Simulation summary

1. Sn2P2Se6 (P21/c): r2SCAN0 volume 27.1 Å³/atom; vs expt.: volume = 25.23 Å³/atom (diffraction)